At the DFT-PBEsol level, cubic K2TeCl6 (Fm-3m) (on the lattice of Rb2TeCl6) (remark: without LO-TO splitting) shows a top optical phonon of 288 cm⁻¹. Experimentally, unstrained K2TeCl6 (phase not stated) has a highest zone-centre phonon of 301 cm⁻¹ (Raman-active A1g Te-Cl stretch, IR and Raman).
According to WC, AlLiMg₂Se₄ (I4̄2m) (remark: doubtful: it includes the strain energy of another functional's geometry) has an energy of formation of -1.16 eV per atom.
At the rev-vdW-DF2 level, SnZrTe₁₀ (Amm2) (at 6 gigapascals) (remark: doubtful: it relaxed to a cell whose proportions differ from the given one's by over 8%) shows a calculated band gap of 0.00 eV.
At the DFT (LDA) level, SnZr₄C₂Se (P6̄m2) ((0001) in-plane biaxial strain of -0.75%) shows a density of states within about 0.2 eV of the Fermi level of 0.356 states/eV per atom.
According to DFT-PBEsol, ordered Mg₀.₆Hg₀.₄S₀.₂Te₀.₈ (R3m) has a calculated smallest direct gap of 0.362 eV.
According to AM05, PdCo₆Rh (P6̄m2) (remark: doubtful: it includes the strain energy of another functional's geometry) has an energy of formation of 0.05 eV per atom.
According to mTASK, zinc-blende GaN (F-43m) (-1.6% uniaxial strain along [110]) has a hole mass (harmonic mean over directions) of 0.414 m_e. Experimentally, unstrained GaN (zincblende, wurtzite) has a hole mass of 0.6 m_e (300 K).
At the PET-MAD-S 1.6 (machine-learned potential) level, Mo₃V₂Ta (I4/mmm) shows a lowest optical phonon at the zone centre (negative if imaginary) of 74.70 cm⁻¹.
At the DFT-r2SCAN level, Cu₂AgS₂O₁₀ (C2/m) (at 5 gigapascals) shows a change in volume of -8.231 %.
According to rSCAN, scheelite-type MoCaO₄ (I4₁/a) (+6.75% shear deformation between [110] and [001]) has a calculated band gap of 3.85 eV. In experiments on unstrained MoCaO4 (I41/a), the band gap is 4.76 eV (single crystal, optical absorption edge).
At the mTASK level, kesterite SnZnCu₂S₄ (at 4 gigapascals) shows a calculated smallest direct gap of 1.255 eV.
At the DFT-r2SCAN level, ordered Sc₀.₂In₀.₆Al₀.₂N (Imm2) shows a calculated smallest direct gap of 0.924 eV.
At the DFT (LDA) level, MoKCs₂Br₆ (Fm3̄m) (remark: doubtful: the result may have an error that comes from the set-up or the analysis) shows a largest spin moment on one atom of 2.062 μB.
According to DFT-r2SCAN, Ba4Zr3O10 (I4/mmm) (at 8 GPa) has a lattice constant a of 4.137 Å, a lattice constant c of 29.71 Å, a density of 6.419 g/cm³, a mean distance to the nearest neighbour of 2.226 Å, a shortest distance from Zr to its first shell of neighbours of 2.069 Å and a longest distance from Zr to its first shell of neighbours of 2.095 Å.
At the DFT-PBEsol level, ordered Ca₃Si₀.₅Ge₀.₅O (P4/mmm) shows a shear modulus (Hill average) of 53.79 GPa, a Young's modulus (Hill average) of 126.2 GPa, an elastic constant C11 of 137.0 GPa, an elastic constant C12 of 28.12 GPa, an elastic constant C13 of 27.97 GPa and an elastic constant C33 of 137.1 GPa.
At the mBEEF level, ε-Fe2N-type W₂C shows a volume of 12.2 Å³ per atom.
At the DFT-PBEsol level, Sn₃TiO₈ (Immm) shows a volume of 11.8 Å³ per atom.
According to DFT-PBEsol, Cu₆NbTi₅ (Immm) has a density of states within about 0.4 eV of the Fermi level of 1.004 states/eV per atom.
According to DFT-HSE06, Zn₂Ba₂PSbO (Cm) has a mean electron mass of 0.27 electron masses.
At the DFT-r2SCAN level, YPdAu4 (F-43m) shows a density of states within about 0.2 eV of the Fermi level of 0.531 states/eV per atom.
At the DFT-r2SCAN level, ordered Cs₀.₂₅Rb₀.₇₅GdS₂ (R3̄m) shows a volume of 28.6 Å³ per atom.
At the Stillinger-Weber (force field) level, Cd3HgZn4Se8 (R3m) shows a volume of 25.1 Å³ per atom.
According to WC, Ni₂RhW (I4/mmm) has a calculated band gap of 0.00 eV.
According to rev-vdW-DF2, Ge₂MnTe₄ (R3̄m) has a net moment of 0.43 μB per atom.